We ran r2SCAN on Cu4MgLu (F-43m) and found that its formation energy per atom is -0.24 eV/atom. When the (0001) surface plane of MgB36N36 (P-3m1) is calculated with r2SCAN+rVV10, the ionization energy is 4.54 eV. When Be4KP3 (P4/mmm) is calculated with r2SCAN, the volume per atom is 15.7 Å3/atom. When the (10-13) surface of hcp Cd (P63/mmc) is calculated with r2SCAN+rVV10, the vacuum work function is 4.12 eV. In the lab, Cd (hcp (A3), P63/mmc) shows a work function of 3.92 eV (thermionic). We ran r2SCAN on Al2Be2La4O11 (C2) and found that its volume per atom is 11.3 Å3/atom. When Fe6VSi6 (Immm) is calculated with r2SCAN, the B_0 is 162 GPa. When Ti11Ba4O26 (P1) is calculated with HSE06, the theoretical band gap in the presence of spin-orbit coupling is 4.19 eV. When Ag3BiRu2S6O24 (P-1) is calculated with r2SCAN, the magnetic moment per atom is 0.00 μB per atom. When Zn4Sb2Te3 (I4_1/amd) is calculated with r2SCAN+rVV10, the magnetic moment per atom is 0.00 μB per atom. We ran r2SCAN+D4 on In2Se (P-3m1) and found that its mass per unit volume is 6.34 g/cc, its energy relative to competing phases is 55 meV/atom and its D(E_F) is 0.28 per eV per atom. In the lab, In2Se (phase not stated) shows a density of 6.17 g/cm³. When NbMoO4 (P21) is calculated with r2SCAN, the magnetic moment per atom is 0.00 μB per atom. When Y7TlN7 (P4/mmm) is calculated with r2SCAN, the magnetic moment per atom is 0.00 μB per atom. When the (10-11) surface plane of SnHf2N MAX phase (P6_3/mmc) is calculated with r2SCAN, the surface energy γ is 1.33 J/m2. When the (210) surface plane of CoFe3Sc2 (P4_332) is calculated with r2SCAN, the vacuum work function is 3.55 eV. When the (130) surface plane of La2BaO4 (Cmcm) is calculated with r2SCAN (remark: on (130), C next to Ba and La, H to La and O), the CH4 dissociation barrier starting from the gas-phase molecule at the r2SCAN level is 0.60 eV, the dissociation barrier of adsorbed CH4 (r2SCAN) is 0.74 eV and the TS energy for CH4 bond scission calculated with the r2SCAN meta-GGA is 0.60 eV. When AgNdCl4 (P-1) is calculated with r2SCAN+rVV10 (remark: 4f moments left out), the magnetic moment per atom is 0.00 μB per atom. We ran r2SCAN on FeSi23O47F (P1) and found that its shear modulus μ is 39 GPa and its Young's modulus is 86 GPa. We ran r2SCAN on Hf7Ca2O16 (P-31m) and found that its volume per atom is 12.3 Å3/atom. Measurements on Hf7Ca2O16 (R-3) find a volume of 12.21 Å³/atom (diffraction). We ran r2SCAN+rVV10 on Rb11SbTe4 (I4/m) and found that its magnetic moment per atom is 0.00 μB per atom. We ran r2SCAN on Ca2PtTiSi2O10 (Pc) and found that its magnetic moment per atom is 0.00 μB per atom. We ran r2SCAN+rVV10 on InAgF6 (R-3) and found that its shear modulus μ is 23 GPa and its Young's modulus is 59 GPa. We ran r2SCAN+rVV10 on the (011) surface plane of GaNaSe2 (Pna2_1) and found that its surface energy γ is 0.49 J/m2. When the (311) surface plane of ordered GaSb0.125As0.875 (F-43m) is calculated with r2SCAN, the surface energy γ is 0.80 J/m2. When Ga5O6 (P2_1/m) is calculated with a learned potential, on a structure that the potential relaxed and DFT didn't, the mean atomic volume of the structure optimised with a machine-learned potential and not with DFT is 12.04 Å3/atom, the ΔE_f with both energy and relaxation from an ML potential instead of DFT is -1.949 eV/atom and the MLIP energy above competing phases (MLIP-relaxed structure, no DFT relaxation) is 125 meV/atom. When the (001) surface plane of CuSeO4 (P-1) is calculated with r2SCAN, the surface energy γ is 0.09 J/m2. When Al2BaTe4 (P4/nbm) is calculated with r2SCAN+rVV10, the shear modulus μ is 16 GPa and the Young's modulus is 40 GPa. When Ba4P2S (I-42d) is calculated with r2SCAN, the volume per atom is 33.1 Å3/atom. When Sr8Al12SbO24I (P-43m) is calculated with r2SCAN, the ion-clamped dielectric constant (r²SCAN) is 3.11. We ran r2SCAN on Ga5Ni6LiO16 (C2) and found that its largest local moment is 1.63 μ_B, its saturation magnetisation μ_0M_s is 0.00 T and its energy change from FM to the most stable non-FM ordering is -2 meV per magnetic atom. When Nb4Ga20PO39N (P1) is calculated with r2SCAN, the formation energy per atom is -2.14 eV/atom. We ran r2SCAN, against HSE06's band edges on the Cr_Mg defect in ordered Mg0.75Zn0.25O (P4/mmm) and found that its donor depth below E_c is 0.44 eV and its depth of the deepest Cr level is 0.48 eV. When NiK2O2 (I4/mmm) is calculated with r2SCAN, the mass per unit volume is 2.86 g/cc, the energy relative to competing phases is -28 meV/atom and the cohesion energy is 3.74 eV/atom.